formula; symmetry; system; experiment; method; remark; result
Sn2TaSe4Te2; #156; -; -; HSE06+D3(BJ); -; calculated bandgap 0.00 eV
CdZn3S2Se2; #160; -; -; r2SCAN+rVV10; -; calculated bandgap 1.25 eV
cadmium selenide (CdSe); #160; -; CdSe (P63mc): band gap 1.8 eV (295 K); HSE06; -; calculated bandgap 1.58 eV
Fe2CoGe; #123; +1% biaxial strain in the (100) plane, other dimensions held; unstrained Fe2CoGe (F-43m): saturation moment per atom 1.25 μB (polycrystal, 5 K, SQUID magnetometry at 5 T); r²SCAN; -; net spin moment 1.85 μB/atom
Hg2Ag3; C2/m; -; -; LDA; doubtful: it includes the strain energy of another functional's geometry; ΔH_f -0.01 eV/atom
CuNiSb2; P-3m1; -; -; PBEsol; -; calculated bandgap 0.00 eV
Cu8Ga; #139; -; -; PBEsol; -; atomic volume 11.6 Å³/atom
MnZnGa; #129; -; -; r2SCAN-L; -; net spin moment 0.89 μB/atom
Ti2Hf3WC3; #156; -; -; PBEsol; -; ρ(300 K) 58.5 micro-ohm cm
nickel carbide (Ni3C); #167; -; -; r2SCAN+rVV10; -; calculated bandgap 0.00 eV
ZnYGaSe2STe; #1; on the lattice of ZnInGaSe2STe; -; PBEsol; -; min. optical phonon freq. at Γ (imag. as negative) 43.38 cm^-1
zinc germanium nitride (ZnGeN2); #122; +1% biaxial strain in the (001) plane; -; r²SCAN; -; "a 4.603 angstrom; unit-cell parameter c 8.656 angstrom; crystallographic density D_x 6.013 g/cm3; average nearest-neighbor distance 1.914 angstrom; minimum first-shell distance around N 1.869 angstrom; longest center-to-vertex distance in the N coordination polyhedron 2.047 angstrom"
Li3PSe3S; #8; -; -; HSE06; -; ΔH_f -0.91 eV/atom
RbYIn2Br6; #146; on the lattice of RbYIn2Cl6; -; HISS; -; calculated direct band gap 3.674 eV
AuLiIn2O4; #187; at 4 GPa; -; r²SCAN; -; "a 3.260 angstrom; unit-cell parameter c 11.88 angstrom; crystallographic density D_x 7.557 g/cm3; average nearest-neighbor distance 1.958 angstrom; average of the 2 shortest interatomic distances from the Li site 1.744 angstrom"
K4H3F; #139; at 3 GPa; -; HSE06+BSE; -; "E_B of the lowest-lying direct exciton 0.932 eV; energy of the lowest optically active exciton 3.891 eV; index of refraction n at a wavelength of 589 nm accounting for electron-hole attraction 1.848"
CsLiTeBr4Cl2; #5; -; -; PET-OMAD-S (machine-learned potential); -; "v_t (polycrystal) 1.082 km s⁻¹; Debye temperature Θ_D from the average sound velocity 109.9 K"
chalcopyrite zinc silicon nitride; -; +0.5% biaxial strain in the (001) plane; -; PBEsol; -; atomic volume 10.3 Å³/atom
Pb4SSe2Te; #10; +0.8% biaxial strain in the (001) plane; -; optB88-vdW; -; "E_strain 0.833 meV/atom; mean in-plane stress (negative in compression) 0.533 GPa"
CMn2; #164; -; -; mBEEF; -; "DOS within ~0.2 eV of E_F 0.657 states/eV per atom; mean Fermi velocity ⟨v_F⟩ 3.160 10⁵ m/s; spin polarization P close to the Fermi level -40.63 %; maximum local spin moment 2.829 μB"
TaNi2Ga; Fm-3m; -; -; WC; -; "DOS within ~0.2 eV of E_F 0.552 states/eV per atom; mean Fermi velocity ⟨v_F⟩ 3.645 10⁵ m/s"
ZrTiSi2O8; #71; -; -; PBEsol; -; calculated direct band gap 1.312 eV
Al4GaN3O3; #25; -; -; LDA; -; ΔH_f -2.22 eV/atom
MoTi8; #139; -; -; r²SCAN; -; min. optical phonon freq. at Γ (imag. as negative) -104.0 cm^-1